Simulation summary

Formula, Symmetry, Case, Method, Remark, Result, experiment
ZnHg3Cd2Te6, P3m1, "P3m1 ordering, 40% unlike pairs", PBEsol, -, cell volume per atom 33.4 Å3/atom, -
GeSiN2O, P21, ε_biax = -2% in the (100) plane, PBE0@PBE, -, calculated lowest direct band-gap energy E_dir 6.176 eV, -
WNbSe4, C2/m, ε_biax = -1% in the (100) plane, r²SCAN, doubtful, density of states within about 0.4 eV of the Fermi energy 0.430 states/eV per atom, -
Pt2Nb, Immm, using the VPt2 cell parameters, vdW-DF-cx, -, density of states within about 0.2 eV of the Fermi energy 0.473 states/eV per atom; mean Fermi velocity ⟨v_F⟩ 6.789 10⁵ m/s, -
NbTaHf2N4, P3m1, "P3m1 ordering, 20% unlike pairs", r²SCAN, -, unit-cell parameter a 3.046 angstrom; unit cell dimension c 11.01 angstrom; density 12.90 g cm⁻³; average nearest-neighbour interatomic distance 2.213 angstrom, -
Cu7InO4, P2/m, -, CHGNet 0.3.0 (machine-learned potential), -, cell volume per atom 13.7 Å3/atom, -
LiAsF6, R-3, -, PBE, doubtful, unit-cell parameter a 5.167 angstrom, "a = 5.016, c = 13.028 Å (powder XRD)"
Cu3PTe4, I-42m, ε_biax = -2% in the (100) plane, r²SCAN, -, density of states within about 0.2 eV of the Fermi energy 0.139 states/eV per atom; strain energy per atom 5.022 meV per atom; average of the two in-plane principal stresses (tension taken as positive) -1.566 GPa, -
Ga3As2Sb, Imm2, -1% biaxial strain in the (100) plane, MACE-MPA-0+D3(BJ) (machine-learned potential), without LO-TO splitting, highest-frequency Γ mode without LO–TO splitting 262 1/cm, -
C, R-3m, -, rev-vdW-DF2, -, unit-cell parameter a 2.468 angstrom; unit cell dimension c 20.29 angstrom; density 2.236 g cm⁻³; average nearest-neighbour interatomic distance 1.425 angstrom; smallest first-neighbour distance of carbon 1.425 angstrom; longest C–neighbour distance in the first coordination sphere 1.425 angstrom, "C (hexagonal diamond, P63/mmc): density = 3.51 g/cm³ (theoretical density)"
GaAlNAs, P3m1, -, PBE+D3(BJ), -, density of states within about 0.4 eV of the Fermi energy 0.107 states/eV per atom, -
AlPSe2Te2, -, sheet, PBEsol, -, E_vac − E_F 5.16 eV, -
AlInCd2O5, P63/mmc, -, HSE06@PBE, -, calculated energy gap 1.76 eV, -
RuTiCa2O6, I4/m, -, MACE-MPA-0 (machine-learned potential), -, formation energy per atom -2.61 eV/atom, -
MnTe, P63/mmc, sheared by +2.25% between the [11-20] and [0001] axes, PET-OMat-S (machine-learned potential), doubtful: it relaxed to a cell whose proportions differ from the given one's by over 8%, strain energy per atom 0.842 meV per atom; shear stress τ 0.498 GPa, -
HfMgCu2Se4, P-3m1, -, MACE-MPA-0 (machine-learned potential), -, stiffness matrix element C44 2.89 GPa; Poisson's ratio (Hill) 0.405, -
SnGeSi2O8, P3, -, PBE, -, direction-averaged hole mass m_h (harmonic mean) 2.606 m_0, -
WMoN2, P-3m1, under uniaxial strain of -2.4% in the [0001] direction, LDA, -, density of states within about 0.2 eV of the Fermi energy 0.432 states/eV per atom; mean Fermi velocity ⟨v_F⟩ 7.272 10⁵ m/s, -
B1 GeC, -, -, PET-OMAD-S (machine-learned potential), -, polycrystalline longitudinal sound velocity 7.297 km/s; polycrystalline transverse sound velocity 4.544 km/s; Debye temperature (elastic) 687.3 K, -
RuZrSr2O6, I4/m, -, LDA, -, density of states within about 0.2 eV of the Fermi energy 0.313 states/eV per atom; DOS spin polarization near E_F -72.95 %; largest on-site spin moment 1.327 μ_B, -
TiRuSrBaO6, P42/mmc, -, r²SCAN, -, DOS spin polarization near E_F -74.78 %, -
Au3LiO2, R-3m, -, LDA, -, formation energy per atom -0.56 eV/atom, -
PbSb2O6-type SrSb2O6, -, -, PBE0@PBE, -, calculated lowest direct band-gap energy E_dir 5.411 eV, -
SnGaMo3Zr3, R3, under uniaxial strain of +0.75% in the [1-100] direction, LDA, -, cell volume per atom 17.5 Å3/atom, -